DFT results

CaAl2Si2-type Cd₂BaAs₂, with the lattice vectors of BaMg₂As₂ | PBEsol | calculated band gap: 0.3 eV; vs experiment: unstrained Cd2BaAs2 (P-3m1): band gap 0.73 eV (powder, photoluminescence)
Al₂AsSb (P-4m2), +1.5% (001) biaxial strain, out-of-plane dimension fixed | PBE | calculated band gap: 0.8 eV
GeSnC₂ (P-4m2) | HSE06@PBE | calculated band gap: 2.1 eV
wurtzite aluminum antimonide (P6₃mc) | HSE06@PBE | calculated band gap: 1.6 eV; vs experiment: AlSb (zincblende, F-43m): band gap 1.58 eV (300 K)
rock salt strontium telluride, at p = 4 GPa | PBEsol | calculated band gap: 1.3 eV; vs experiment: SrTe (Fm-3m) at ambient pressure: smallest direct gap 3.6 eV (optical spectroscopy)
periclase (magnesium oxide) | PBE0@PBE | calculated band gap: 7.2 eV; vs experiment: band gap 7.7 eV (direct, optical)
NaCl-type strontium oxide, at p = 3 GPa | HSE06@PBE | calculated band gap: 5.0 eV; vs experiment: SrO (Fm-3m) at ambient pressure: band gap 5.8 eV
Mg2TeSe (Cm) | HSE06@PBE | calculated band gap: 2.9 eV